DFT results

YAg2 (space group I4/mmm) by HSEsol => atomic volume 20.7 Å³ per atom
MgIn2S4 (space group Imma) by r2SCANh => atomic volume 22.1 Å³ per atom [experiment: MgIn2S4 (Fd-3m): volume = 21.80 Å³/atom (diffraction)]
rock salt EuTe by r2SCAN+D3 => atomic volume 34.5 Å³ per atom [experiment: volume = 35.68 Å³/atom (diffraction)]
hexagonal P4O10 (space group R3c) by PBE0 => atomic volume 18.3 Å³ per atom [experiment: volume = 14.59 Å³/atom (diffraction)]
CaZnOS (space group P63mc) by AM05 => atomic volume 17.1 Å³ per atom
gamma-TiAl (space group P4/mmm) by r2SCAN+rVV10 => atomic volume 16.0 Å³ per atom
D022 TiAl3 (space group I4/mmm) by optB86b-vdW => atomic volume 15.8 Å³ per atom
B2 RuAl by MACE-MPA-0 (a learned potential that was trained on PBE), at its own relaxed structure and not DFT's => atomic volume 13.6 Å³ per atom [experiment: volume = 13.39 Å³/atom (diffraction)]
B2 ScRh (space group Pm-3m) by r2SCAN+rVV10 => atomic volume 16.4 Å³ per atom [experiment: volume = 16.45 Å³/atom (diffraction)]
La3CuGeSe7 (space group P6_3) by rev-vdW-DF2 => atomic volume 25.4 Å³ per atom [experiment: volume = 25.46 Å³/atom (diffraction)]
NaYTe4O10 (space group P42/nbc) by BEEF-vdW => atomic volume 17.8 Å³ per atom [experiment: volume = 16.82 Å³/atom (298 K, diffraction)]
α-Na2B4O7 by r2SCAN+rVV10 => atomic volume 11.0 Å³ per atom [experiment: volume = 10.13 Å³/atom (diffraction)]
demicheleite-(Br) (BiSBr) by optB88-vdW => atomic volume 28.0 Å³ per atom [experiment: volume = 26.00 Å³/atom (diffraction)]
alpha-TeO2 (space group P4_12_12) by PBE0 => atomic volume 15.3 Å³ per atom [experiment: volume = 14.66 Å³/atom (diffraction)]
chalcopyrite CuInTe2 by r2SCAN => atomic volume 30.3 Å³ per atom [experiment: volume = 29.33 Å³/atom (diffraction)]
β-K2CrO4 by rVV10 => atomic volume 16.5 Å³ per atom [experiment: volume = 16.84 Å³/atom (diffraction)]
Zn2In2S5 (space group R3m) by rVV10 => atomic volume 22.9 Å³ per atom [experiment: volume = 22.00 Å³/atom (diffraction)]
LiNO3 (space group R-3c) by rVV10 => atomic volume 9.5 Å³ per atom
orthorhombic V2O5 (space group Pmmn) by AM05 => atomic volume 14.2 Å³ per atom [experiment: volume = 12.91 Å³/atom (diffraction)]
AgBiP2Se6 (space group R-3) by SCAN => atomic volume 26.6 Å³ per atom [experiment: volume = 25.30 Å³/atom (293 K, diffraction)]
L12 YPd3 by PET-OMat (a learned potential that was trained on PBE), at its own relaxed structure and not DFT's => atomic volume 17.6 Å³ per atom [experiment: volume = 16.74 Å³/atom (diffraction)]
CoP3 skutterudite by LAK => atomic volume 14.7 Å³ per atom [experiment: volume = 14.33 Å³/atom (diffraction)]
Lu5Si3 (space group P63/mcm) by vdW-DF3-opt2 => atomic volume 21.9 Å³ per atom [experiment: volume = 22.35 Å³/atom (diffraction)]
Ru2TiSi (space group Fm-3m) by PBEsol => atomic volume 13.1 Å³ per atom
scheelite-type PbWO4 (space group I4_1/a) by HSE06+D3 (remark: D3 may have made this false) => atomic volume 14.7 Å³ per atom [experiment: volume = 15.28 Å³/atom (diffraction)]
zinc blende CdS by PBEsol, at 300 K with vibrations, on the crystal relaxed again in that => atomic volume 24.8 Å³ per atom [experiment: volume = 24.81 Å³/atom (diffraction)]
cubic BAs (space group F-43m) by PBEsol => atomic volume 13.5 Å³ per atom [experiment: volume = 13.63 Å³/atom (diffraction)]
IrSn2 (space group Fm-3m) by PBE+D3 => atomic volume 21.5 Å³ per atom [experiment: volume = 21.22 Å³/atom (diffraction)]
hübnerite (MnWO4) by LDA => atomic volume 10.6 Å³ per atom [experiment: volume = 11.58 Å³/atom (diffraction)]
theta-CuAl2 by PBE0 => atomic volume 14.7 Å³ per atom [experiment: volume = 14.96 Å³/atom (diffraction)]
terbium iron garnet (Tb3Fe5O12) by HSE06 => atomic volume 11.9 Å³ per atom [experiment: volume = 12.02 Å³/atom (diffraction)]
delafossite CuGaO2 (space group R-3m) by r2SCAN => atomic volume 10.9 Å³ per atom [experiment: volume = 11.32 Å³/atom (diffraction)]